ZrB12 in Fm-3m, No. 225 | RPBE | a 7.443 Å [expt.: a = 7.388 Å]